Simulation summary

Within r²SCAN, a (100)-oriented film of CaVO3 (about 8 Å thick, with Se for the outermost O) is found to have a largest spin moment on one atom of 1.416 μB. Experiment gives NiMoO4 (C2/m) an ordered moment of 1.62 μB (for Ni, 1.5 K, neutron powder diffraction). Within HISS, NiMoO4 (Cmcm, orthorhombic) is found to have a largest spin moment on one atom of 1.781 μB.